First-principles data

According to HSE06 hybrid DFT, monoclinic lanthanum orthovanadate has a calculated direct band gap of 5.37 eV, a crystallographic density D_x of 5.05 g/cm³ and a decomposition energy ΔE_d (compound minus competing phases) of 27 meV per atom. According to HSE06 hybrid DFT, calcite lutetium orthoborate (R-3c) has a calculated direct band gap of 7.35 eV and a calculated electronic band gap E_g with SOC included of 6.98 eV. According to HSE06 hybrid DFT, LaCrO4 (P21/c) has a calculated direct band gap of 2.38 eV and a calculated electronic band gap E_g with SOC included of 2.31 eV. According to HSEsol, HgCd3O4 (Pmn21) has a calculated direct band gap of 0.47 eV, a crystallographic density D_x of 7.77 g/cm³ and a decomposition energy ΔE_d (compound minus competing phases) of 90 meV per atom. At the HSE06 hybrid DFT level, MgBeTe2 (I-42d) shows a calculated direct band gap of 2.90 eV and a calculated electronic band gap E_g with SOC included of 2.61 eV. According to HSE06 hybrid DFT, ordered Cd0.2Zn0.8Se (I-4m2) has a calculated direct band gap of 2.06 eV, a calculated electronic band gap E_g with SOC included of 1.92 eV, a crystallographic density D_x of 5.26 g/cm³ and a decomposition energy ΔE_d (compound minus competing phases) of 8 meV per atom. As measured, Cd0.2Zn0.8Se (alloy, zincblende, F-43m) has a band gap of 2.37 eV (film, 300 K, spectroscopic ellipsometry). According to HSE06 hybrid DFT, LaWBO6 (P2_1) has a calculated direct band gap of 5.74 eV. According to HSE06 hybrid DFT, Sr2BiVO6 (Cmc2_1) has a calculated direct band gap of 4.19 eV and a calculated electronic band gap E_g with SOC included of 3.91 eV. According to HSE06 hybrid DFT, HgInPSe (R3m) has a calculated direct band gap of 0.64 eV and a calculated electronic band gap E_g with SOC included of 0.54 eV. According to HSE06 hybrid DFT, dreyerite (bismuth orthovanadate) has a calculated direct band gap of 3.67 eV. At the HSE06 hybrid DFT level, VSCl (Pmmn) shows a calculated direct band gap of 1.84 eV. At the HSE06 hybrid DFT level, Sc3IrO7 (Pm) shows a calculated direct band gap of 1.84 eV. At the HSE06 hybrid DFT level, CsTmSiS4 (P2_12_12_1) (remark: 4f levels left out) shows a calculated direct band gap of 4.07 eV and a calculated electronic band gap E_g with SOC included of 4.01 eV. At the HSE06 hybrid DFT level, Ag2CdSiTeSe3 (P1) shows a calculated direct band gap of 1.69 eV, a calculated electronic band gap E_g with SOC included of 1.57 eV, a crystallographic density D_x of 5.46 g/cm³ and a decomposition energy ΔE_d (compound minus competing phases) of 28 meV per atom. According to HSE06 hybrid DFT, ScSbS3 (R3m) has a calculated direct band gap of 1.73 eV. At the HSE06 hybrid DFT level, Mg3WN4 (Pmn2_1) shows a calculated direct band gap of 5.02 eV, a calculated electronic band gap E_g with SOC included of 4.83 eV, a crystallographic density D_x of 5.07 g/cm³ and a decomposition energy ΔE_d (compound minus competing phases) of -106 meV per atom. At the HSE06 hybrid DFT level, ScIn3S6 (I4_1/amd) shows a calculated direct band gap of 1.88 eV, a calculated electronic band gap E_g with SOC included of 1.80 eV, a crystallographic density D_x of 4.08 g/cm³ and a decomposition energy ΔE_d (compound minus competing phases) of 20 meV per atom. At the HSE06 hybrid DFT level, Mg4Al6O13 (I-43m) shows a calculated direct band gap of 5.60 eV. At the HSE06 hybrid DFT level, MgAl2Se4 (R-3m) shows a calculated direct band gap of 2.00 eV and a calculated electronic band gap E_g with SOC included of 1.86 eV. At the r2SCAN meta-GGA level, Cu2ZnSnS4 (I-42m) shows a calculated direct band gap of 0.33 eV. At the HSE06 hybrid DFT level, thallium pyrovanadate (P-3m1) shows a calculated direct band gap of 3.29 eV and a calculated electronic band gap E_g with SOC included of 3.02 eV. According to HSE06 hybrid DFT, lutetium(III) chloride (P6_3/mmc) has a calculated direct band gap of 4.77 eV and a calculated electronic band gap E_g with SOC included of 4.77 eV. At the HSE06 hybrid DFT level, YGa3N4 (Cm) shows a calculated direct band gap of 2.81 eV and a calculated electronic band gap E_g with SOC included of 2.51 eV. According to HSE06 hybrid DFT, CuAlSnSe4 (I-4) has a calculated direct band gap of 1.63 eV and a calculated electronic band gap E_g with SOC included of 1.56 eV. Measurements on CuAlSnSe4 (tetragonal) find a band gap of 1.9 eV.